DFT results

1T-VSe2 was studied in DFT-PBEsol (remark: without LO-TO splitting), where its top zone-centre optical mode equals 362 cm^-1.
Within MS2, covellite CuS in P63/mmc (remark: without LO-TO splitting) is found to have a top zone-centre optical mode of 458 cm^-1. In experiments on CuS (P63/mmc), the highest zone-centre phonon is 475 cm⁻¹ (film, Raman spectroscopy).
Within r2SCAN-L, c-Si (remark: without LO-TO splitting) is found to have a top zone-centre optical mode of 515 cm^-1. In the lab, Si (Fd-3m) shows a highest zone-centre phonon of 520 cm⁻¹ (Raman scattering).
Within r2SCAN+D3, gahnite (ZnAl2O4) (remark: without LO-TO splitting) is found to have a top zone-centre optical mode of 789 cm^-1. Experiment gives it a highest zone-centre phonon of 758 cm⁻¹ (single crystal, Raman).
Within DFT-r2SCAN, chalcopyrite-type ZnGeP2 (remark: without LO-TO splitting) is found to have a top zone-centre optical mode of 394 cm^-1. As measured, ZnGeP2 (I-42d) has a highest zone-centre phonon of 399 cm⁻¹ (optical phonon spectroscopy).
Within LAK, trippkeite (CuAs2O4) (remark: without LO-TO splitting) is found to have a top zone-centre optical mode of 789 cm^-1. In experiments on it, the highest zone-centre phonon is 806.4 cm⁻¹ (tetragonal trippkeite (schafarzikite type), 295 K, Raman spectroscopy).
Within PET-OMat, harmonic, on a structure that the potential relaxed and DFT didn't, CaF2 in Fm-3m (remark: without LO-TO splitting) is found to have a top zone-centre optical mode of 306 cm^-1. When it is measured, the highest zone-centre phonon is 320 cm⁻¹ (fluorite, Raman spectroscopy).
wurtzite CdSe in P63mc was studied in HSEsol (remark: without LO-TO splitting), where its top zone-centre optical mode equals 191 cm^-1.
scheelite-type CaMoO4 in I41/a was studied in PBE0 (remark: without LO-TO splitting), where its top zone-centre optical mode equals 928 cm^-1. Experimentally, it has a highest zone-centre phonon of 880 cm⁻¹ (scheelite, powder, Raman).
Within PBEsol, harmonic, on the crystal relaxed again in that, wurtzite CdS in P63mc (remark: without LO-TO splitting) is found to have a top zone-centre optical mode of 295 cm^-1. Measurements on CdS (F-43m) find a highest zone-centre phonon of 246 cm⁻¹ (film, 4.1 nm, 100 K, in situ resonant Raman).
AlB2-type MgB2 was studied in vdW-DF2 (remark: without LO-TO splitting), where its top zone-centre optical mode equals 674 cm^-1.
Within PET-OMat, harmonic, on a structure that the potential relaxed and DFT didn't, chalcopyrite ZnSnP2 in I-42d (remark: without LO-TO splitting) is found to have a top zone-centre optical mode of 342 cm^-1.
Within PET-OMat, harmonic, on a structure that the potential relaxed and DFT didn't, zinc-blende ZnS (remark: without LO-TO splitting) is found to have a top zone-centre optical mode of 260 cm^-1. Measurements on it find a highest zone-centre phonon of 277 cm⁻¹ (Raman scattering at room temperature).
Within LAK, Sc3CrO6 in R-3 (remark: without LO-TO splitting) is found to have a top zone-centre optical mode of 694 cm^-1.
Ba3V2O8 in R-3m was studied in HSE06+D3 (remark: without LO-TO splitting), where its top zone-centre optical mode equals 911 cm^-1.
hcp Mg was studied in DFT-PBEsol (remark: without LO-TO splitting), where its top zone-centre optical mode equals 253 cm^-1. As measured, it has a highest zone-centre phonon of 241 cm⁻¹ (hcp, 290 K, Γ3+ mode, from force-constant fit to measured phonon data).
Within MS2, cubic SrCl2 (remark: without LO-TO splitting) is found to have a top zone-centre optical mode of 183 cm^-1.
Within r2SCAN0, corundum-type Mg4Ta2O9 (remark: without LO-TO splitting) is found to have a top zone-centre optical mode of 849 cm^-1. As measured, Mg4Ta2O9 (P-3c1) has a highest zone-centre phonon of 823 cm⁻¹ (powder, 84 K, Raman scattering).
rock-salt RbBr was studied in revPBE+D3 (remark: without LO-TO splitting), where its top zone-centre optical mode equals 84 cm^-1. Experimentally, RbBr (Fm-3m) has a highest zone-centre phonon of 88 cm⁻¹ (film, far-infrared transmission).
Within BLYP, TbPO4 in I41/amd (remark: without LO-TO splitting) is found to have a top zone-centre optical mode of 984 cm^-1. Measurements on it find a highest zone-centre phonon of 1048 cm⁻¹ (295 K, micro-Raman).
KLuW2O8 in C2/c was studied in r2SCANh (remark: without LO-TO splitting), where its top zone-centre optical mode equals 961 cm^-1.
Within optB88-vdW, LiV3O8 in P21/m (remark: without LO-TO splitting) is found to have a top zone-centre optical mode of 1025 cm^-1.
monoclinic GaTe was studied in BLYP (remark: it relaxed far from the starting structure; without LO-TO splitting), where its top zone-centre optical mode equals 252 cm^-1. Experimentally, it has a highest zone-centre phonon of 284 cm⁻¹ (Raman scattering).
perovskite KMgF3 in Pm-3m was studied in DFT-r2SCAN (remark: without LO-TO splitting), where its top zone-centre optical mode equals 475 cm^-1. Measurements on KMgF3 (Pm-3m) find a highest zone-centre phonon of 498 cm⁻¹ (cubic perovskite, highest of three infrared-active f1u modes, infrared absorption).
cubic SiP2O7 in Pa-3 was studied in r2SCAN+D4 (remark: without LO-TO splitting), where its top zone-centre optical mode equals 1368 cm^-1. When it is measured, the highest zone-centre phonon is 1234 cm⁻¹ (cubic, polycrystal, Ag mode, Raman spectroscopy).
rock-salt PbSe in Fm-3m was studied in revPBE+D3 (remark: without LO-TO splitting), where its top zone-centre optical mode equals 60 cm^-1. As measured, it has a zone-centre TO phonon of 44 cm⁻¹ (NaCl type, 77 K).
Within B3LYP, sulvanite Cu3VS4 (remark: without LO-TO splitting) is found to have a top zone-centre optical mode of 445 cm^-1.
WOCl4 in I4 was studied in DFT-PBEsol (remark: without LO-TO splitting), where its top zone-centre optical mode equals 780 cm^-1.
rock-salt NaCl was studied in DFT (LDA) (remark: without LO-TO splitting), where its top zone-centre optical mode equals 189 cm^-1. When NaCl (Fm-3m) is measured, the highest zone-centre phonon is 164 cm⁻¹ (film, far-infrared transmission).
pyrochlore Y2Ti2O7 in Fd-3m was studied in rVV10 (remark: without LO-TO splitting), where its top zone-centre optical mode equals 749 cm^-1.
Within rVV10, stannite Cu2CoSnS4 (remark: without LO-TO splitting) is found to have a top zone-centre optical mode of 311 cm^-1.
Within MS2, RbClO3 in R3m (remark: without LO-TO splitting) is found to have a top zone-centre optical mode of 915 cm^-1.